DFT results

formula, symmetry, case, experiment, method, remark, result
the gas-phase silylation CuCl + Si2Cl6 → Cu(SiCl3) + SiCl4, -, -, -, transition-state theory with Eckart tunneling on PW6B95-D3(BJ)//ωB97X-D3(BJ), "not checked against measurements; overstated, as the saddle lies below the reactants", log10 of the bimolecular rate constant in cm³/(molecule·s) at 100 °C (high-pressure limit) -12.8; log10 of the bimolecular rate constant in cm³/(molecule·s) at 200 °C (high-pressure limit) -13.1; log10 of the bimolecular rate constant in cm³/(molecule·s) at 300 °C (high-pressure limit) -13.2; log10 of the bimolecular rate constant in cm³/(molecule·s) at 400 °C (high-pressure limit) -13.3
second transition state in the aqueous cleavage of the Si-Si bond of Si(OH)3-SiH2BH3⁻ (a cluster model of boron-doped silicon) by F⁻, -, "3 further explicit waters, etchant at 1 mol/L, associative path; at this point: Si-Si breaks and H transfer", -, ωB97M-V/SMD//B3LYP-D4, continuum solvation is poor at so high a charge, Si–Si(leaving group) Wiberg bond index 0.20; intrinsic atomic orbital (IAO) charge on the Si center 1.90 e; charge of the departing Si atom in the intrinsic atomic orbital basis -0.28 e
amorphous phase of InGaZnO4, -, "reaction Zn-O + HF → Zn-F + H-O of one molecule with one Zn-O bond, at one 2.08 Å bond picked as typical, with the attacked Zn bonded to 5 O, and the leaving O to 3 Zn and 1 In at angles of 86°, 110° and 116° to the bond", -, rev-vdW-DF2 on r²SCAN+rVV10 geometries, the same calculation in r2SCAN+rVV10 missed its lab check on reaction energies; a learned potential made the glass; other bonds change too; the search is unsure in glasses with a metal; the molecule falls apart with no barrier, "ΔE_rxn (vs. free molecule + empty glass, negative = favourable) -0.16 eV"
first transition state for cleavage of the Si-N bond in the silicon nitride cluster model Si(NHSiH3)3-NH2 by aqueous NH2O⁻, -, "3 further explicit waters, etchant at 1 mol/L, associative path; at this point: Si-O forms", -, ωB97M-V/SMD//B3LYP-D4, -, Si-N Wiberg bond order (bond to the leaving group) 0.78; intrinsic atomic orbital (IAO) charge on the Si center 1.71 e; charge of the departing N atom in the intrinsic atomic orbital basis -1.02 e; Wiberg bond order (WBO) of the forming silicon–oxygen bond 0.14
amorphous Al2O3 with 7.2 OH/nm², -, "reaction BuCCH → C6H9* + H* (by C-H scission; BuCCH = 1-hexyne), 1.11 nm² cell", -, HSE06-D3(BJ)//r²SCAN+rVV10, r2SCAN+rVV10 missed its lab check on barriers; a lower path may exist; includes a surface proton's move; one patch of a glass that a learned potential made; the slab has a lower form, activation energy from the adsorbed state 1.42 eV
Ga2O3 (amorphous), -, "Ga atom (bonded to 5 O; 2.64 Å from the defect) at an O vacancy holding two H (charge +2; as one H on metal and a hydroxyl; the missing O was bonded to 4 Ga; nearest metals Ga at 1.8 Å, Ga at 2.1 Å, Ga at 2.2 Å, Ga at 2.4 Å and Ga at 3.3 Å)", -, HSE06 on r²SCAN geometries, such values missed their lab check; a learned potential made the glass, nuclear quadrupole coupling constant C_Q of ⁷¹Ga -15.7 MHz
Au, Fm-3m, substitutional Ga, -, PBEsol + defect scattering theory, -, residual resistivity per atomic percent in the dilute limit 2.10 μΩ cm per at.%
4H-SiC, P63mc, "F on C's site, 4H polytype, hexagonal (h) C site, charge -1, F relaxed off the site, no free-carrier scattering, 1e20 defects/cm³, averaged over directions", -, PBEsol (partly with r²SCAN force constants) + T-matrix and Boltzmann transport, "the same calculation in r2SCAN missed its lab check on dopants that give free carriers; the defect's scattering is probably a little low; from a small supercell, whose images affect the defect strongly", "κ_L (300 K, boundary MFP 20 nm) 22.1 W/(m K); κ_L (300 K, boundary MFP 100 nm) 41.6 W/(m K); κ_L (300 K, boundary MFP 1000 nm) 67.4 W/(m K)"
the gas-phase dissociative ionization e⁻ + SiCl2Br2 → SiClBr2 + Cl⁺ + 2 e⁻, -, -, -, r²SCAN-D4//ωB97X-D3(BJ), not checked against measurements, thermochemical threshold E_th(0 K) 17.44 eV
"Ti(OMe)4 adsorbed on Ir(111), with a quarter layer of O in fcc hollows (2×2)", -, "coverage 0.98 per nm², intact", -, vdW-DF2, a bond of the surface opens, shortest adsorbate–surface Ti–O distance 1.78 Å
O vacancy with added 2 H near the interface of orthorhombic Hf0.5Zr0.5O2(100) on amorphous SiO2, -, 0.3 Å into the orthorhombic Hf0.5Zr0.5O2 from interface 1, -, HSE06, one site in one model; the passivant doesn't stay bonded at the defect, "net spin polarization N↑ − N↓ in charge state +3 1 μ_B; peak single-atom spin from Hirshfeld population analysis, on Zr, in the +3 charge state 0.71 μ_B"
bcc Mo with interstitial O at its asymmetric 48.9° Σ51 grain boundary (1 -4 0)/(-10 -2 7), -, "site ranked 63 of 121 from the most stable by a learned potential, 0.81 solute atoms per nm²", -, LAK + Landauer transport, the same calculation in r2SCAN missed its lab check on pure metals' clean boundaries, additional specific resistance due to the solute 0.032 fΩ m²; specific resistance (resistance × area) 1.10 fΩ m²; mean electron reflection probability for incidence from the (1 -4 0) grain 57.2 %; mean electron reflection probability for incidence from the (-10 -2 7) grain 55.2 %; Landauer conductance per unit cross-sectional area 0.5117 ×10¹⁵ S/m²
V_O–2F complex near the a-SiO2/a-InGaZnO4 interface in model 2, -, 0.5 Å into the amorphous InGaZnO4 from interface 1, -, HISS, one site in one model; shallow levels aren't counted, lowest-formation-energy charge state across the whole amorphous InGaZnO4 band gap 0.00 e
"Ru (0001), bare", -, "tetrakis(ethylmethylamido)hafnium adsorbed on a full inhibitor layer of acetic acid (bound by AcOH → C2H3O2* + ½ H2; 7.6 per nm²), less one molecule per cell,, 1.57 nm² cell", -, r²SCAN+rVV10, not checked against measurements, molecular ΔE_ads (negative for binding) -0.74 eV
gas-phase ion-pair formation e⁻ + PPhCl2 → PCl2⁻ + Ph⁺ + e⁻, -, -, -, B2GP-PLYP-D3(BJ)//ωB97X-D3(BJ), not checked against measurements, thermochemical threshold E_th(0 K) 10.09 eV
"HBr-adsorbed AlN(10-10) (surface density 6.5 HBr nm⁻², no preadsorbed species)", -, 0.93 nm² cell, -, r²SCAN+rVV10, -, number of severed backbonds in the slab cell 0.0
HF on bare Si(111)-(2×2) featuring adatoms and rest atoms, -, "coverage 0.65 per nm², intact", -, RPA+rSE@PBEsol//r²SCAN+rVV10, "not checked against measurements; at best metastable, as a reacted form is lower in r2SCAN+rVV10", "E_slab+ads − E_slab − E_ads,free -0.36 eV"
water-induced Si-C bond scission in the Si(OH)2F-CH2SiH3 cluster model of SiC or SiCO in aqueous solution, -, "3 further explicit waters, in pure water, associative path", -, ωB97M-V/C-PCM//B3LYP-D4, this method missed its lab check; the change with temperature is unreliable, "log10 k (Eyring, per bond, k in s⁻¹, 80 °C, pure water) -14.7; log10 k (Eyring, per bond, k in s⁻¹, 160 °C, pure water) -11.3"
reaction AlH2(Cp)* → AlH2* + (Cp)* on Al/Ir-terminated IrAl(110), -, -, -, harmonic transition-state theory on r²SCAN+rVV10//rev-vdW-DF2, "the same calculation in rev-vdW-DF2 missed its lab check on barriers; the barrier may be far too high, as the path may not begin at the reactant's lowest pose", log10 of the reactive sticking coefficient at 300 °C 0.0
vacuum-separated ZrO2 (011) slab containing 8 cation planes and constructed from the non-centrosymmetric orthorhombic structure (space group Pca2_1), -, "polar axis c, with 1 × (F⁻ added on the positive face and H⁺ added on the negative face) per 38 Å² cell", -, PBEsol on r²SCAN+rVV10 geometries, not checked against measurements; sensitive to the arrangement of H, vacuum level offset ΔE_vac (positive polar face minus negative polar face) 2.23 eV
beta-Si3N4, -, "Si-site vacancy, net spin 0 μB at charge -2 and 1 μB at charge -3", -, DD-r²SCAN, -, (3-/2-) level relative to the valence band maximum 3.24 eV; (3-/2-) level's depth below the conduction band minimum 3.71 eV
polar orthorhombic HfO2, Pca21, "O-site C paired with Hf-site Si, in its lowest form at each charge", -, HSE06, the supercell may bias an open shell's anisotropy; its two charges lie on unlike sites or axes; not checked against measurements, "defect level E(+2/+1) − E_v, hydrostatic strain with ΔV/V₀ = -1.5% 3.189 eV; defect level E(+2/+1) − E_v, hydrostatic strain with ΔV/V₀ = +1.5% 3.272 eV; (+2/+1) charge transition level above the VBM at -2% biaxial strain in the (001) plane 3.190 eV; (+2/+1) charge transition level above the VBM at +2% biaxial strain in the (001) plane 3.361 eV; defect level E(+2/+1) − E_v, uniaxially stressed along [100] to -1% strain 3.030 eV; defect level E(+2/+1) − E_v, uniaxially stressed along [100] to +1% strain 3.413 eV"
bulk solid BCl3, -, "molecular crystal, space group P63/m, 2 formula units per primitive cell", -, rev-vdW-DF2, "this method missed its lab check on differences between like compounds; probably too high, as the crystal has no thermal expansion or disorder", solid-to-vapor entropy change at 1 bar and 298 K 148 J/(mol K)
bixbyite In2O3, Ia-3, Co interstitial defect, -, r²SCAN with HSE06 band edges, a lower state may be missing, zero-phonon line (ZPL) for hole capture at q = +1 2.29 eV; Franck-Condon shift d_FC for capture of a hole by a center of charge +1 0.74 eV; photoluminescence linewidth at 300 K for recombination of a valence-band hole with the defect in charge state +1 0.52 eV
vacuum-separated Hf0.5Zr0.5O2 (001) slab containing 4 cation planes and constructed from the non-centrosymmetric orthorhombic structure (space group Pca2_1), -, "polar axis c, Hf and Zr in alternate planes, with 2 × (O replaced by 2 F) on each face per 26 Å² cell, faces named by its polarization as cut", -, r²SCAN+rVV10, "not checked against measurements; the film left that phase as it relaxed, and what it became depends on the search", average bond distance in metal layer 1 counting from the positively polarised surface 2.086 Å; average bond distance in metal layer 2 counting from the positively polarised surface 2.120 Å; average bond distance in metal layer 3 counting from the positively polarised surface 2.120 Å; average bond distance in metal layer 4 counting from the positively polarised surface 2.086 Å
SiO2 on Si(001), -, Si atom (bonded to 3 O at 1.61 to 1.63 Å and 1 S at 2.12 Å; bonded to the added S; 3.2 Å into the amorphous SiO2 from the interface) at a Si dangling bond (backed by three O) with added SH (charge 0; 3.3 Å into the amorphous SiO2 from the interface) in a stack, -, PBEsol ΔSCF on HSE06 geometries, atoms' shifts narrowly missed their lab check; one small model of the interface; the frozen core made Si's shifts 12% too large in test molecules; includes this model's interface dipole, Si 2p CLS vs. the average BE inside defect-free Si 3.47 eV; initial-state Si 2p CLS vs. the mean line of the defect-free Si interior 1.58 eV; screening contribution to the Si 2p binding-energy shift with respect to the average inside the silicon without the defect 1.89 eV
bare W(110), -, "full inhibitor layer of tris(dimethylamino)(methyl)silane (bound by SiMe(NMe2)3 → SiC5H15N2* + C2H6N*), 1.48 nm² cell, 1.3 molecules per nm²", -, r²SCAN+rVV10, -, surface work function 2.82 eV
amorphous phase of In-Ga-Zn-O with 1:1:4 cation stoichiometry, -, "O atom (neighbours Ga at 1.85 Å (which has 3 O), Ga at 1.85 Å (4 O), Zn at 1.99 Å (4 O); 3.13 Å from the defect) at an O vacancy (charge +1; the missing O was bonded to 1 Ga and 2 Zn; nearest metals Ga at 1.8 Å, Zn at 2.0 Å, Zn at 2.3 Å, Zn at 3.1 Å and Zn at 3.1 Å)", -, LAK on r²SCAN geometries, a learned potential made the glass; this form is never the stable one in HSE06, s-like net spin within the atom's PAW radius 0.005 electrons; p spin population ρ_p inside the atom's PAW sphere 0.053 electrons
"Sc,Ta-codoped polar orthorhombic Hf0.5Zr0.5O2 (Pca2₁) with 6.25% Sc and 6.25% Ta on the cation sites", -, "stress-free, one quasi-random Hf14Zr14Sc2Ta2O64 cell", -, r2SCAN, not checked against measurements, a-axis length 5.257 Å; lattice constant b 5.036 Å; lattice parameter c 5.068 Å
SiO2 on the polar faces of Al0.25Ga0.75N, -, model's 2 N atoms bonded to three Ga and one Si in the Al0.25Ga0.75N in a stack, -, PBEsol on HSE06 geometries, atoms' shifts narrowly missed their lab check; one small model of the interface, mean initial-state N 1s binding energy shift relative to the average in the Al0.25Ga0.75N interior 0.40 eV; lower end of the range of initial-state N 1s binding energy shifts from the average line inside the Al0.25Ga0.75N 0.10 eV; maximum initial-state chemical shift of the N 1s binding energy from its average inside the Al0.25Ga0.75N 0.69 eV
reaction [CrCl3(H2O)3](aq) ⇌ [CrCl3(OH)(H2O)2]⁻(aq) + H⁺(aq), -, -, -, ωB97M-V/SMD//B3LYP-D4 with no outer waters and a literature proton hydration energy, this method missed its lab check; the method's mean absolute error on like measurements is 4.1 log units, pK_a at 25 °C 5.0; standard Gibbs free energy of reaction at 25 °C 28.5 kJ/mol
Au3Zn, Cmce, axes c < b < a, "a = 16.65, b = 5.585, c = 5.594 Å (diffraction, on the paper's own axes)", r2SCAN, -, unit cell dimension a 16.653 Å; lattice parameter b 5.660 Å; c 5.644 Å